DFT results

formula; space group; theory; bulk modulus [GPa]; experiment
Cr2GaC; P63/mmc; r²SCANh; 126; bulk modulus = 188 GPa (MAX phase)
zinc-blende ZnS; -; r²SCAN+D4; 81; bulk modulus = 77 GPa (zincblende)
NdPO4; P21/c; revPBE, Reuss's bound, as under hydrostatic pressure; 95; bulk modulus = 127 GPa (polycrystal)
sillenite-type Bi₁₂SiO₂₀; -; r²SCAN+D4; 68; bulk modulus = 63 GPa (powder, synchrotron X-ray diffraction under pressure)
B2 CuZn; -; revPBE+D3; 145; bulk modulus = 116.1 GPa (298 K, adiabatic, from single-crystal elastic constants, ultrasonic)
H-phase Ti₂AlN; -; r²SCANh; 176; bulk modulus = 169 GPa (powder, synchrotron X-ray diffraction in a diamond anvil cell to about 50 GPa)
Li2O; Fm-3m; DFT (PBE); 80; bulk modulus = 89 GPa (room temperature or extrapolated to static limit)
tetragonal CuAs₂O₄; P4₂/mbc; optB86b-vdW, Reuss's bound, as under hydrostatic pressure; 31; -
rhombohedral BiFeO₃; R3c; PBE0; 97; bulk modulus = 100 GPa (powder, synchrotron XRD in a diamond anvil cell at room temperature)
antifluorite Be₂C; -; optB86b-vdW; 203; -
monoclinic Mg₇Si₄O₁₄(OH)₂; C2; BEEF-vdW; 128; Mg1.75SiH0.5O4 (alloy, hydrous wadsleyite, Imma): bulk modulus = 153 GPa (single crystal, 298 K, K0' fixed at 4, X-ray diffraction)
zircon ErVO₄; -; RPBE; 120; bulk modulus = 134 GPa (single crystal, single-crystal XRD in helium)
Li2B4O7; I41cd; AM05, Reuss's bound, as under hydrostatic pressure; 33; -
szomolnokite (FeSO4·H2O); C2/c; DFT (PBEsol); 52; bulk modulus = 45 GPa (high-pressure diffraction)
hexagonal HoMnO₃; P6₃cm; RPBE, Reuss's bound, as under hydrostatic pressure; 130; -
diopside (CaMgSi₂O₆); -; B3LYP, Reuss's bound, as under hydrostatic pressure; 95; bulk modulus = 114 GPa (diopside, 298 K, isothermal)
trigonal LiNbO₃; -; revPBE+D3; 115; bulk modulus = 112 GPa
mullite-type BiMn₂O₅; -; B3LYP, Reuss's bound, as under hydrostatic pressure; 119; bulk modulus = 138 GPa (synchrotron powder XRD in diamond anvil cell)
LuMnO3; P63cm; vdW-DF-cx; 172; -
BaV6O11; P63/mmc; r²SCAN+U; 188; -
perovskite YTiO₃; Pnma; PET-OMat, Reuss's bound at 300 K, on a structure that the potential relaxed and DFT didn't; 173; bulk modulus = 163 GPa (GdFeO3-type perovskite, isothermal, from high-pressure compression)
cubic CeSn₃; Pm3̄m; PET-OMat, Reuss's bound at 300 K, on a structure that the potential relaxed and DFT didn't; 55; bulk modulus = 54 GPa
monoclinic CuMnO₂; C2/m; r²SCAN0; 138; bulk modulus = 116 GPa (monoclinic distorted delafossite, powder, synchrotron XRD in diamond anvil cell)
tetragonal CeRu₂Si₂; I4/mmm; HSEsol, Reuss's bound, as under hydrostatic pressure; 135; -
HfB2O5; P21/c; BLYP; 209; bulk modulus = 223 GPa (single crystal, synchrotron single-crystal X-ray diffraction in a diamond anvil cell)
Nb; Im-3m; rVV10; 171; bulk modulus = 169 GPa (bcc)
magnetite (Fe3O4); Fd-3m; RPBE; 156; bulk modulus = 181 GPa (magnetite, single crystal, isothermal, diamond anvil cell XRD)
pyrite-type MnS₂; -; revTPSS; 57; bulk modulus = 76 GPa (hauerite, powder, isothermal, static compression)
chalcopyrite CuGaS₂; -; BLYP; 62; bulk modulus = 97 GPa (chalcopyrite)
monoclinic LaPO₄; P2₁/c; HSE06 hybrid DFT; 111; bulk modulus = 99 GPa (monazite)
spinel Ge₃N₄; -; OFR2; 234; bulk modulus = 322 GPa (laser ultrasonics)
natalyite (NaVSi₂O₆); -; PBE+U; 113; bulk modulus = 114.7 GPa (single crystal, single-crystal XRD in diamond-anvil cell to 11 GPa)